DFT results

Q: What does DFT-r2SCAN give for wurtzite aluminum arsenide in P63mc (-1.2% axial strain in the [0001] direction)?
A: The atomic volume is 23 Å3/atom.
When unstrained AlAs (F-43m) is measured, the volume is 22.67 Å³/atom (diffraction).

Q: What does r2SCAN+D3(BJ) give for 1T-silicon ditelluride?
A: The calculated E_gap is 0.0 eV.